Compound, Space group, experiment, Theory, Volume [A^3/atom]
Zn3BeO4, #31, -, r2SCAN meta-GGA, 10.3
Sr2EuRuO6, P21/c, -, r2SCAN meta-GGA, 14.0
Ca2Zr3O8, #12, -, r2SCAN meta-GGA, 14.3
NaAl(AsO4)F, #15, volume 10.93 Å³/atom (diffraction), r2SCAN meta-GGA, 11.1
AgGaGeSe4, I-4, -, r2SCAN+rVV10, 24.8
ZrPtAl, #190, -, r2SCAN meta-GGA, 17.7
NaC3H2O3N3·H2O, #2, "volume 9.97 Å³/atom (296 K, diffraction)", r2SCAN+rVV10, 9.4
Rb2NaHoF6, #87, -, r2SCAN meta-GGA, 17.1